Formula  Space group  System  Theory  Remark  Result  observed
CoNiSi4  #141  +1.6% strain along the [110] axis, no transverse cell relaxation  PBE  -  average distance from each atom to its closest neighbor 2.327 Å; smallest first-neighbour distance of silicon 2.323 Å; largest Si–ligand distance in the first coordination shell 2.362 Å  -
NiGaZn2  #123  (001) biaxial strain, ε = +0.5%  PBE  -  cell parameter a 2.754 Å; lattice parameter c 7.648 Å; mass density 7.418 g/cc; average distance from each atom to its closest neighbor 2.585 Å; smallest first-neighbour distance of nickel 2.529 Å; largest Ni–ligand distance in the first coordination shell 2.754 Å  -
In4TeSeS2  -  sheet, -1% uniaxial strain in its plane, at right angles to a shortest lattice vector  PBE  -  electron band mass 0.21 m_0  -
Ba2ZrTiO6  #123  +3% uniaxial strain parallel to [110]  rigid-ion Morse (force field)  -  strain energy 7.047 meV atom⁻¹; longitudinal stress in uniaxial tension (+) or compression (−) 5.217 GPa  -
rock-salt RbF  #225  -  optB86b-vdW  -  calculated band gap 5.7 eV  band gap 10.3 eV (rock salt, mostly low-temperature values)
MnV2P4O14  #2  -  PBE+U  -  largest local magnetic moment (spin contribution) 4.690 μB  -
HfZrSe4  P-4m2  on the lattice of HfTiSe4  PBE  -  average distance from each atom to its closest neighbor 2.652 Å; mean Zr-site bond distance (CN = 4) 2.658 Å  -
Cu2AlGaO4  #164  3 GPa  PBEsol  without LO-TO splitting  highest Γ-point phonon frequency 791 cm^-1  -
rock-salt ZrN  #225  -  r²SCAN  -  K_0 264 GPa  bulk modulus 216 GPa (single crystal, from measured single-crystal elastic constants)
Sc2GaBiO6  #8  -  SevenNet-0 (machine-learned potential)  -  V/N 12 A^3/atom  -
cubic PbZrO3  Pm-3m  -  HSE06  -  calculated direct gap E_g,dir 3.476 eV  -
MoTiCN  #6  -  r²SCAN  -  mean Mo-site bond distance (CN = 6) 2.199 Å  -
Li2CrO4  #63  -  PET-OMAD-S (machine-learned potential)  -  lowest optical-branch frequency at the BZ center (negative for an imaginary mode) 80.42 cm^-1  -
Ag3Au5  #139  -  PBEsol  -  V/N 17 A^3/atom  -
K2NiF4-type Ca2SiO4  -  (110) biaxial strain, ε = -1%  vdW-DF-cx  -  calculated direct gap E_g,dir 5.168 eV  -
Ba2SrTi3O9  #123  +1% strain along the [001] axis, no transverse cell relaxation  r²SCAN  -  strain energy 1.230 meV atom⁻¹; longitudinal stress in uniaxial tension (+) or compression (−) 3.091 GPa  -
AgLiSO4  #173  -  PBEsol+D3  -  V/N 12 A^3/atom  -
AgP2BiS6  -  two-dimensional crystal  PBE  doubtful  CBM depth below vacuum 4.2 eV  -
GaSbSe2Te  -  two-dimensional crystal  HSE06@PBE  doubtful  CBM depth below vacuum 5.0 eV  -
Ge2SSe  P21/m  -1.5% uniaxial strain along [010]  GLLB-SC  -  electron band mass 0.28 m_0  -
P2MoO8  Pnnm  -  PET-OMat-S (machine-learned potential)  -  Hill shear modulus 36.68 GPa; E_VRH 97.07 GPa; Poisson's ratio (Hill) 0.323; longitudinal wave velocity of the polycrystalline aggregate 6.729 km s⁻¹; transverse elastic wave velocity in the polycrystal 3.440 km s⁻¹; θ_D from elastic constants 476.9 K  -
SrGa2  #191  -  PBEsol  -  calculated band gap 0.0 eV  -
TiNbAlC  #187  +1% uniaxial strain parallel to [0001]  PET-MAD-S 1.6 (machine-learned potential)  without LO-TO splitting  highest Γ-point phonon frequency 652 cm^-1  -
BaCd2S3  #65  -  PBE  -  electronic density of states near the Fermi level (within about 0.2 eV) 0.087 states/eV per atom  -
Eu2CdAs2  #36  -  PBE+U  -  total magnetic moment per atom 2.8 μB per atom  -
BaSnO2  #99  -  r2SCAN+rVV10  -  m_h* (harmonic average over directions) 0.712 m_0; Hill shear modulus 30.57 GPa; E_VRH 78.74 GPa; elastic stiffness c11 112.6 GPa; elastic stiffness c12 91.24 GPa  -
Sn4O7Te  #25  in the unit cell of Zr4O7Te  PBE  -  electronic density of states near the Fermi level (within about 0.4 eV) 0.138 states/eV per atom  -
Fe2PtNi  #65  (010) biaxial strain, ε = +3%  r²SCAN  -  total magnetic moment per atom 1.8 μB per atom  -
In5AlP6  #6  (001) biaxial strain, ε = +1%  SevenNet-0 (machine-learned potential)  -  strain energy 1.762 meV atom⁻¹; average of the two in-plane principal stresses (tension taken as positive) 1.099 GPa  -
antifluorite Li2S  #225  -  PET-OMAD-S+D3(BJ) (machine-learned potential)  -  V/N 14 A^3/atom  volume 15.62 Å³/atom (diffraction)
HfPtS4  -  two-dimensional crystal, ε_biax = +1% in plane  rSCAN  -  CBM depth below vacuum 5.4 eV  -
MgZn2O3  P3m1  -1.5% biaxial strain in the (0001) plane  rigid-ion Morse (force field)  -  V/N 12 A^3/atom  -